formula, space group, case, theory, remark, result, observed
Al1 Co3 Fe2, "C2/m, #12", -, PET-OMat-S (machine-learned potential), -, lowest optical phonon at the zone centre (negative if imaginary) 133.6 cm⁻¹, -
Nb1 S8 Se2 Sn4, "P3m1, #156", -, HSE, doubtful: it includes the strain energy of another functional's geometry, energy of formation -0.50 eV per atom, -
Bi1 Cl1 H2 I3 Sc1, "P3m1, #156", -, rVV10, -, lowest optical phonon at the zone centre (negative if imaginary) -66.76 cm⁻¹, -
NaNCO, Pm, -, GW (G0W0 from HSE06), -, calculated band gap 8.39 eV, -
Hf2 S8 Ta1 Zr1, "P3m1, #156", at 8 GPa, optB88-vdW, -, density of states within about 0.4 eV of the Fermi level 0.237 states/eV per atom, -
La4 Ni1 O8, "Cmmm, #65", under uniaxial strain of +1% in the [001] direction, HSEsol, -, calculated band gap 2.01 eV, -
Co2 Ni4 Pd1 Pt1, "P4̄m2, #115", -, EAM (force field), -, elastic constant C44 92.29 GPa; Poisson's ratio (Hill average) 0.353; longitudinal speed of sound in a polycrystal 4.825 km/s; transverse speed of sound in a polycrystal 2.302 km/s; elastic Debye temperature 338.1 K, -
Al1 As1 Ga4 N6, "R3, #146", -, HSE, -, mean electron mass 0.30 electron masses, -
Ba1 O3 Rh1, "P6₃/mmc, #194", -, HSE, -, density of states within about 0.2 eV of the Fermi level 0.321 states/eV per atom, -
Mo4 Ti1, "C2/m, #12", "biaxial ε_∥ = +1%, (010) plane", r²SCAN, -, "density of states within about 0.2 eV of the Fermi level 0.596 states/eV per atom; energy relative to the unstrained cell 3.101 meV/atom; mean in-plane stress, positive in tension 3.409 GPa", -
Kr, "P6₃/mmc, #194", -, RS-DDH, -, calculated smallest direct gap 11.95 eV, Kr (Fm-3m): band gap 11.6 eV (exciton series limit in absorption and reflection)
Co3 Cr1, "I4/mmm, #139", "biaxial ε_∥ = +1%, (001) plane", SevenNet-0 (machine-learned potential), -, volume 10.8 Å³ per atom, -